When cadmium(II) sulfide (P3$_1$21, No. 152) is calculated with HSE (remark: doubtful: the result may owe much to the strain of another method's geometry), the calculated direct band gap is 2.063 eV. In the lab, CdS (hexagonal, P63mc) shows a band gap of 2.42 eV.
We ran DFT-LDA on CdI2-type silicon(IV) sulfide ((0001)-plane biaxial strain: +1.5%) (remark: without LO-TO splitting) and found that its ω$_{max}$(Γ) is 556 1/cm. Experiment gives unstrained SiS2 (bulk chain structure of edge-sharing tetrahedra, Ibam) a highest zone-centre phonon of 630 cm⁻¹ (Raman).
When L12 Pt$_3$Ni is calculated with r2SCAN+SOC (remark: doubtful), the magnetic moment per atom is 0.42 μ_B/atom.
We ran HSE12 on AuZn (P213) (remark: doubtful: the k-mesh, or the interpolation on it, may be too coarse) and found that its DOS near E$_F$ (about ±0.2 eV) is 0.190 states/eV per atom.
When Si$_6$CSn$_5$ (C2, No. 5) is calculated with r²SCAN, the formation enthalpy is 0.28 eV/atom.
We ran HSE06+D3 on rhombohedral tungsten disulphide ([1-100] axis strained uniaxially by -0.8%) and found that its lowest zone-centre optic mode frequency (negative when imaginary) is 309.8 1/cm.
We ran evGW0@PBEsol on orthorhombic lanthanum yttriate (Pnma, No. 62) ((001)-plane biaxial strain: -1.2%) and found that its calculated band gap is 8.05 eV.
We ran SCAN+rVV10 on AlIn$_4$N$_2$As$_3$ (R3m, No. 160) (remark: doubtful: it includes the strain energy of another functional's geometry) and found that its formation enthalpy is -0.03 eV/atom.
We ran r²SCAN on hafnium orthosilicate (I4$_1$/amd, No. 141) ([110] axis strained uniaxially by -1%) and found that its E$_{strain}$ is 0.576 meV atom⁻¹ and its tension-positive uniaxial stress is -1.705 GPa.
When strontium metaphosphate (P-31m, No. 162) is calculated with PET-MAD-S 1.6 (machine-learned potential), the lowest zone-centre optic mode frequency (negative when imaginary) is 132.3 1/cm.
When Ga$_2$Ir$_2$Sc (I4/mmm, No. 139) is calculated with DFT-LDA, the DOS near E$_F$ (about ±0.2 eV) is 0.535 states/eV per atom.
We ran r2SCAN+D3(BJ) on AuCuF$_4$ (C2/m, No. 12) (remark: doubtful: two programs disagree under rVV10) and found that its avg. NN distance r$_{NN}$ is 1.924 Å, its average distance d$_{avg}$ from Au to the 4 nearest atoms is 2.098 Å and its average distance d$_{avg}$ from Cu to the 4 nearest atoms is 1.890 Å.
When Cu$_3$SbS$_4$ (P-43m, No. 215) ([111] axis strained by +2.4%, remaining dimensions unchanged) is calculated with GGA-PBEsol (remark: without LO-TO splitting), the ω$_{max}$(Γ) is 300 1/cm. When Cu3SbS4 (I-42m) is measured, the highest zone-centre phonon is 344 cm⁻¹ (film, Raman).
We ran RS-DDH on LaTe2 (C2/m) (-0.75% uniaxial strain along [100]) and found that its calculated band gap is 0.91 eV.
We ran LDA (VWN) on IrNiRu (I4mm, No. 107) (constrained to the RuNiCu lattice) and found that its DOS near E$_F$ (about ±0.2 eV) is 1.258 states/eV per atom and its average band velocity magnitude at E$_F$ is 3.909 10⁵ m/s.
We ran r²SCAN on PbLaRbF$_6$ (P3, No. 143) (constrained to the CsLaPbF$_6$ lattice) and found that its lowest zone-centre optic mode frequency (negative when imaginary) is 33.33 1/cm, its average ε$_∞$ is 2.672, its direction-averaged n(0) is 1.635 and its signed birefringence (n$_ε$ − n$_ω$) is 0.026.
We ran r2SCAN+D3(BJ)-ATM on GaTi$_4$GeN$_2$ (P-6m2, No. 187) and found that its V/N is 12.7 Å^3/atom.
We ran HSE12s on copper indium selenide (P-4m2, No. 115) and found that its calculated direct band gap is 0.898 eV. As measured, CuInSe2 (chalcopyrite, I-42d) has a band gap of 1.04 eV (single crystal, 300 K, spectroscopic ellipsometry).
When Ta3Al2Si4 (C2) is calculated with HSE (remark: doubtful: it includes the strain energy of another functional's geometry), the formation enthalpy is -0.48 eV/atom.
When Al$_7$As$_4$Sb$_3$ (R3m, No. 160) is calculated with PET-OMat-S+D3(BJ) (machine-learned potential), the lowest zone-centre optic mode frequency (negative when imaginary) is 32.02 1/cm, the Tr(κ$_L$)/3 at 300 K is 21.43 W/mK, the phonon thermal conductivity κ$_{ph}$ in the plane normal to c at 300 K is 24.99 W/mK, the c-axis phonon thermal conductivity κ$_{ph}$ at T = 300 K is 14.32 W/mK and the Tr(κ$_L$)/3 at 300 K with zero isotopic mass variance is 21.63 W/mK.
We ran GFN1-xTB (tight binding) on ruthenium oxide (P4$_2$/mnm, No. 136) (shear strain of +1.12% between the [100] and [001] directions) and found that its E$_{strain}$ is 0.312 meV atom⁻¹ and its shear stress is 0.822 GPa.
When AuPdAgMg (Pmmm, No. 47) is calculated with GGA-PBEsol, the calculated band gap is 0.00 eV.
When B$_3$N$_2$P (I-4m2, No. 119) ([100] axis strained uniaxially by +4.5%) is calculated with DFT-LDA, the E$_{strain}$ is 25.63 meV atom⁻¹ and the tension-positive uniaxial stress is 23.56 GPa.
We ran rev-vdW-DF2 on cubic calcium zirconium hexafluoride (remark: without LO-TO splitting) and found that its ω$_{max}$(Γ) is 618 1/cm. Experimentally, it has a highest zone-centre phonon of 637 cm⁻¹ (powder, 295 K, micro-Raman).
When GaNiCuBa (R3m, No. 160) is calculated with MACE-MPA-0 (machine-learned potential), the V/N is 22.9 Å^3/atom.
We ran r²SCAN on RhCuMo$_2$ (I4/mmm, No. 139) (constrained to the Mo$_2$IrRh lattice) and found that its avg. NN distance r$_{NN}$ is 2.742 Å and its average of the 12 shortest interatomic distances from the Cu site is 2.744 Å.
When zirconium orthogermanate (I4$_1$/amd, No. 141) is calculated with GGA-PBEsol, the direction-averaged n(0) is 2.131 and the signed birefringence (n$_ε$ − n$_ω$) is 0.112.
When L12 InAg$_3$ (shear strain of +3.38% between the [001] and [110] directions) is calculated with r2SCAN+SOC, the calculated band gap is 0.00 eV.
We ran BEEF-vdW on In2Al2SbAs3 (P-4m2) and found that its single-crystal elastic constant C44 is 32.84 GPa, its Poisson's ratio from the Hill-averaged bulk and shear moduli is 0.274, its empirically estimated Vickers hardness is 4.027 GPa, its polycrystalline P-wave velocity is 4.305 km s⁻¹, its polycrystalline transverse sound velocity is 2.400 km s⁻¹ and its Debye temperature Θ$_D$ from the average sound velocity is 261.2 K.
When L12 TiAl3 (Pm-3m) (+0.5% biaxial strain in the (001) plane) is calculated with HSE03, the calculated band gap is 0.00 eV. In the lab, unstrained TiAl3 (phase not stated) shows a band gap of 0 eV (metallic, no gap).
We ran r²SCAN on CuRu$_4$Nb$_3$ (I4/mmm, No. 139) and found that its a is 4.422 Å, its c-axis length is 12.30 Å, its ρ$_{calc}$ is 10.31 g/cm3 and its avg. NN distance r$_{NN}$ is 2.639 Å.
When Cu$_2$Au$_3$ (C2/m, No. 12) is calculated with OFR2, the V/N is 15.0 Å^3/atom.